First-principles data

formula & symmetry & case & theory & remark & result & measured \\
\hline
hexagonal GaBN2 & P-62m, hexagonal & - & r2SCAN+rVV10 & - & hole conductivity effective mass (directional harmonic mean) 1.178 m_0 & - \\
monoclinic NbWMo2 & Pm, monoclinic & +1% (001) biaxial strain & PBEsol & - & lattice parameter a 5.532 Å; b-axis lattice constant 4.525 Å; cell length c 5.446 Å; theoretical density 12.12 g/cm^3; mean nearest-neighbour distance 2.712 Å; shortest center-to-vertex distance in the Mo coordination polyhedron 2.712 Å & - \\
Bi2Ga4Se6Te3 & - & 2D sheet & PBE & - & enthalpy of formation -0.29 eV atom⁻¹ & - \\
rutile (titania) & - & +2.4% (001) biaxial strain & Buckingham (force field) & - & average volume per atom 10.5 Å³/atom & unstrained TiO2 (P42/mnm): volume 10.39 Å³/atom (300 K, diffraction) \\
orthorhombic In6AlGaS8 & Amm2, orthorhombic & - & HSE06@PBE & - & theoretical smallest valence-to-conduction band gap at the same k-point 1.445 eV & - \\
hexagonal CdPb4S5 & P-6m2, hexagonal & - & PET-OMat-S (machine-learned potential) & - & softest optical mode frequency at q = 0 (negative if unstable) 16.02 1/cm & - \\
trigonal CoNiSn2 & P-3m1, trigonal & - & MACE-MPA-0 (machine-learned potential) & - & modulus of rigidity (Hill average) 40.42 GPa; Young's modulus (Voigt–Reuss–Hill average) 108.3 GPa; stiffness matrix element C11 156.3 GPa; stiffness matrix element C12 105.0 GPa; stiffness matrix element C13 90.49 GPa; stiffness matrix element C33 138.0 GPa & - \\
cubic NaInGeF6 & F-43m, cubic & - & PBE & - & hole conductivity effective mass (directional harmonic mean) 1.600 m_0 & - \\
CdSnO3 & C2/m & -1.6% biaxial strain in the (100) plane & PBEsol & - & E_strain 3.778 meV per atom; average in-plane normal stress (+ tensile, − compressive) -2.598 GPa & - \\
tetragonal NbWAl6 & P4/mmm, tetragonal & pressurized to 16 GPa & r2SCAN & - & average volume per atom 14.0 Å³/atom & - \\
gamma-MoC & P-6m2 & - & PBE & - & average volume per atom 10.4 Å³/atom & - \\
rhombohedral GeBi2Se2Te2 & R-3m, rhombohedral & - & MACE-MPA-0 (machine-learned potential) & doubtful: it includes the strain energy of another functional's geometry & enthalpy of formation -0.05 eV atom⁻¹ & - \\
trigonal InGa2P2Sb & P3m1, trigonal & - & r2SCAN+rVV10 & - & average DOS within approximately ±0.2 eV of the Fermi level 0.098 states/eV per atom & - \\
rhombohedral Sn2Si2CGe3 & R3m, rhombohedral & pressurized to 2 GPa & r2SCAN & - & volume strain ε_V -2.625 % & - \\
monoclinic sodium chromite & C2/m, monoclinic & +1.5% (001) biaxial strain & PET-OMat-S (machine-learned potential) & - & E_strain 4.901 meV per atom; average in-plane normal stress (+ tensile, − compressive) 4.790 GPa & - \\
In2GaSe4 & - & 2D sheet & RPBE & doubtful & WF 3.95 eV & - \\
PdPtNi6 & P4/mmm & - & PET-OMat-S (machine-learned potential) & without LO-TO splitting & ω_max(Γ) 260 1/cm & - \\
tetragonal Lu6ZnInC2 & P4/mmm, tetragonal & shear strain of +2.25% between the [001] and [110] directions & SCAN & - & average DOS within approximately ±0.2 eV of the Fermi level 0.630 states/eV per atom & - \\
ZrSiC2 & P3m1 & - & SevenNet-0 (machine-learned potential) & - & bulk modulus B_0 191 GPa & - \\
trigonal InGa2As3 & P3m1, trigonal & - & PBEsol & - & enthalpy of formation -0.25 eV atom⁻¹ & - \\
trigonal Mg2HgS2Se & P3m1, trigonal & - & PBEsol & without LO-TO splitting & ω_max(Γ) 332 1/cm & - \\
cubic Co3Tl4In3 & Im-3m, cubic & - & PBE & - & average volume per atom 22.1 Å³/atom & - \\
orthorhombic WMoSe4 & Pmma, orthorhombic & +1% (001) biaxial strain & r2SCAN+D3(BJ) & - & E_strain 1.564 meV per atom; average in-plane normal stress (+ tensile, − compressive) 1.174 GPa & - \\
orthorhombic InGaSb2 & Pmn21, orthorhombic & - & LDA & - & average volume per atom 30.4 Å³/atom & - \\